crystal, space group, functional, remark, average volume per atom [A^3/atom], expt.
Sn4Hf3GeN8, Pm, LDA, -, 15.5, -
copper gallium oxide (CuGaO2), "Pna2_1, no. 33", PBEsol, -, 11.7, "volume 11.90 Å³/atom (293 K, diffraction)"
BiSbTe3, "C2/m, no. 12", PBE+D3, -, 34.2, -
CuNiRh4S8, "F-43m, no. 216", PBE, -, 16.8, -
ordered Zr0.5Ti0.5Si2, "F222, no. 22", PET-OMAD-S (machine-learned potential), -, 15.1, -
Ga3P2As, "Imm2, no. 44", PBEsol, -, 20.9, -
ZnCd3S4, P-43m, PBEsol, -, 23.1, -
NiFe, R-3m, PBE, -, 11.3, NiFe (P4/mmm): volume 11.49 Å³/atom (diffraction)
InAlGaN3, Cc, r2SCAN+D3(BJ), -, 12.1, -
ZnGeO3, C2/c, PBE, -, 12.6, -
Sn2GeN4, "P2_1/m, no. 11", PBEsol, -, 15.1, -
YH2F, P6/mmm, PBEsol, -, 13.6, -
Cs4Au7Sn2, "R-3m, no. 166", r²SCAN, -, 31.7, volume 30.41 Å³/atom (diffraction)
NaLiZrMoO6, "R3, no. 146", PBE, -, 11.8, -
Ti3SiO8, "Immm, no. 71", PBEsol, -, 9.7, -
Al3GaP2As2, "Pm, no. 6", PBEsol, -, 21.6, -
Zr4CN3, Pm-3m, PET-OMAD-S (machine-learned potential), -, 12.0, -
zincblende germanium carbide, "F-43m, no. 216", r²SCAN, -, 12.0, -
ordered Ge0.375Sn0.5Si0.125, "Cm, no. 8", PBE, -, 29.8, -
chalcopyrite cadmium germanium arsenide, "I-42d, no. 122", SevenNet-0+D3(BJ) (machine-learned potential), -, 25.3, -
ZrSiGe2O8, "P2/m, no. 10", PBEsol, -, 9.8, -
bcc silver, -, PBEsol, -, 16.8, "Ag (Fm-3m): volume 17.05 Å³/atom (293 K, diffraction)"
Ge4HfSn2SiO16, P1, r²SCAN, -, 16.2, -
LiFe6Si3Ge, "R3m, no. 160", PET-OMat-S (machine-learned potential), -, 12.1, -
silver antimony selenide (AgSbSe2), "P4/mmm, no. 123", SevenNet-l3i5 (machine-learned potential), -, 24.0, -
CuPt-ordered InGaSb2, R3m, SevenNet-l3i5 (machine-learned potential), -, 33.3, -
In2Al3As2P3, "Cm, no. 8", GFN1-xTB (tight binding), -, 23.2, -
ordered ZrSi0.5Ge0.5, "Pmmm, no. 47", PET-OMAD-S (machine-learned potential), -, 18.1, -
scheelite zirconium germanate, -, PBEsol, -, 10.4, volume 10.41 Å³/atom (diffraction)
tetragonal SrTiO3, I4/mcm, rigid-ion Morse (force field), doubtful, 12.1, volume 11.84 Å³/atom (diffraction)
GaBSb2, "R3m, no. 160", PET-OMAD-S (machine-learned potential), -, 22.8, -
CdHgS2, R3m, PET-OMAD-S (machine-learned potential), -, 25.0, -